DFT results

crystal  symmetry  case  theory  calculated Eg [eV]  experiment
trigonal Sb8Se3Te  P3m1, trigonal  -3.6% biaxial strain in the (0001) plane, other dimensions held  r2SCAN meta-GGA  0.00  -
hexagonal Lu2MoN2O2  P-6m2, hexagonal  at 2.5 GPa  r2SCAN meta-GGA  0.00  -
orthorhombic VWN2  Pmm2, orthorhombic  -1.6% uniaxial strain along [001]  PBE+rVV10L  0.00  -
GeSSe  -  free-standing 2D crystal  HSE06 hybrid DFT  0.73  -
tetragonal CoNi4Si10  I4/m, tetragonal  at 5 GPa  GGA-PBEsol  0.00  -
MoSnS4  -  free-standing 2D crystal, on the lattice of ZrSnS4  r2SCAN meta-GGA  0.00  -
zinc-blende ZnSe  F-43m  +1% biaxial strain in the (001) plane  GLLB-SC  2.25  ZnSe (F-43m): band gap = 2.7 eV (p-type)
orthorhombic Pb3SSe2  Immm, orthorhombic  -  HSE06 hybrid DFT  0.88  -
Nb2O5  Pbam  -0.75% biaxial strain in the (010) plane  HSE06@PBE  4.44  unstrained Nb2O5 (amorphous): band gap = 3.4 eV
monoclinic InGaAl2P4  Pm, monoclinic  +6.75% shear strain between [001] and [100]  LAK  1.91  -
tetragonal ZrHfS4  P-4m2, tetragonal  -  GW (G₀W₀@PBEsol)  1.34  -
Mg2HfZrSi2  P-3m1  -  GGA-PBEsol  0.00  -
cubic Na2O  Fm-3m, cubic  +2.4% uniaxial strain along [111]  B3LYP  3.64  -
Mg2SiO4  P-3m1  +1% uniaxial strain along [0001]  GGA-PBEsol  4.61  unstrained Mg2SiO4 (forsterite, Pnma): band gap = 8.8 eV
β-Sn  I41/amd, tetragonal  -2% biaxial strain in the (001) plane  PW91  0.00  unstrained Sn (I41/amd): band gap = 0 eV (a metal, no gap)
wurtzite AlSb  P63mc, hexagonal  -  GGA-PBEsol  0.95  AlSb (F-43m): band gap = 1.58 eV (indirect)